{"formula": "MnS6F2", "sg": "C2/m, #12", "case": "-3.6% biaxial strain in the (010) plane", "xc": "r2SCAN+SOC", "net spin moment [μB/atom]": 0.56}
{"formula": "GaB4P4Sb", "sg": "Imm2", "xc": "r2SCAN", "electronic density of states near the Fermi level (within about 0.2 eV) [states/eV per atom]": 0.023}
{"formula": "PtNi2Ge4", "sg": "R-3m, #166", "xc": "HSE06", "electronic density of states near the Fermi level (within about 0.2 eV) [states/eV per atom]": 0.255}
{"formula": "ordered W0.375Mo0.625", "sg": "Imm2, #44", "xc": "HSE06", "heat of formation [eV atom⁻¹]": 0.00}
{"formula": "InAl2As3", "sg": "Imm2, #44", "case": "-1% uniaxial strain along [001]", "xc": "PBEsol", "remark": "without LO-TO splitting", "highest optical phonon frequency at Γ [1/cm]": 352}
{"formula": "ordered Mg0.75Hg0.25S", "sg": "P-43m, #215", "xc": "optB88-vdW", "min. optical phonon freq. at Γ (imag. as negative) [1/cm]": 53.47}
{"formula": "BaHOBr", "sg": "P63mc, #186", "case": "on the lattice of SrHOBr", "xc": "HSE06", "calculated direct band gap [eV]": 6.319}
{"formula": "Na2IrF6", "sg": "P-31m, #162", "xc": "vdW-DF-cx", "calculated E_gap [eV]": 0.00}
{"formula": "TaWMo2Se8", "sg": "P-6m2", "case": "+3% biaxial strain in the (0001) plane", "xc": "GFN1-xTB (tight binding)", "remark": "doubtful: it relaxed to a cell whose proportions differ from the given one's by over 8%", "electronic density of states near the Fermi level (within about 0.4 eV) [states/eV per atom]": 0.350, "energy difference ΔE with respect to the unstrained lattice [meV atom⁻¹]": 17.71, "average in-plane stress (σ_xx + σ_yy)/2 (tensile > 0) [GPa]": 4.623}
{"formula": "MnIrP", "sg": "P-62m, #189", "xc": "PBEsol+DMFT", "calculated E_gap [eV]": 0.00}
{"formula": "Bi6Se5", "sg": "C2/m", "xc": "HSE06", "calculated E_gap [eV]": 0.00}
{"formula": "CuSe", "sg": "R3m", "xc": "PBEsol+D3(BJ)", "volume per atom [Å³/atom]": 18.9, "expt.": "CuSe (P63/mmc): volume 19.31 Å³/atom (diffraction)"}
{"formula": "1T-NbSe2", "sg": "P-3m1", "xc": "r2SCAN-L", "electronic density of states near the Fermi level (within about 0.2 eV) [states/eV per atom]": 0.635, "mean Fermi velocity ⟨v_F⟩ [10⁵ m/s]": 4.261}
{"formula": "NbAu", "sg": "P4/mmm, #123", "case": "-1% biaxial strain in the (001) plane", "xc": "HISS", "electronic density of states near the Fermi level (within about 0.2 eV) [states/eV per atom]": 0.532, "mean Fermi velocity ⟨v_F⟩ [10⁵ m/s]": 7.282, "average in-plane stress (σ_xx + σ_yy)/2 (tensile > 0) [GPa]": -3.484}
{"formula": "NbPt2SSe5", "sg": "P3m1", "xc": "HSE06+D3(BJ)", "remark": "doubtful: it includes the strain energy of another functional's geometry", "heat of formation [eV atom⁻¹]": -0.58}
{"formula": "InNbO4", "sg": "P2/c", "case": "-0.8% uniaxial strain along [100]", "xc": "r2SCAN", "volume per atom [Å³/atom]": 12.1, "expt.": "unstrained InNbO4 (P2/c): volume 11.96 Å³/atom (diffraction)"}